{"formula": "Zr₂Pt₂BeSi", "sg": "Pmc2₁, No. 26", "xc": "DFT (r2SCAN)", "volume per atom [Å³/atom]": 15.7}
{"formula": "TlInS2", "sg": "C2/c", "xc": "DFT (r2SCAN)", "volume per atom [Å³/atom]": 28.4, "lab value": "TlInS2 (P63/mmc): volume = 23.43 Å³/atom (diffraction)"}
{"formula": "perovskite-type RbNbO3", "sg": "Amm2", "xc": "r²SCAN+rVV10", "volume per atom [Å³/atom]": 13.5, "lab value": "volume = 13.63 Å³/atom (300 K, diffraction)"}
{"formula": "SeOBr2", "sg": "Pmn21", "xc": "r²SCAN+D4", "volume per atom [Å³/atom]": 27.5}
{"formula": "β-Cr₂N", "sg": "P3̄1m, No. 162", "xc": "DFT (PBE)", "volume per atom [Å³/atom]": 9.8, "lab value": "volume = 9.97 Å³/atom (diffraction)"}
{"formula": "Rb₂CrCl₄", "sg": "P4₂/mnm, No. 136", "xc": "r²SCAN+rVV10", "volume per atom [Å³/atom]": 32.1, "lab value": "Rb2CrCl4 (I4/mmm): volume = 29.78 Å³/atom (diffraction)"}
{"formula": "Ta₄C₂N", "sg": "R3̄m, No. 166", "xc": "DFT (r2SCAN)", "volume per atom [Å³/atom]": 12.2}
{"formula": "Rb₂HfF₆", "sg": "P3̄m1, No. 164", "xc": "DFT (PBE)", "volume per atom [Å³/atom]": 18.6, "lab value": "volume = 17.43 Å³/atom (diffraction)"}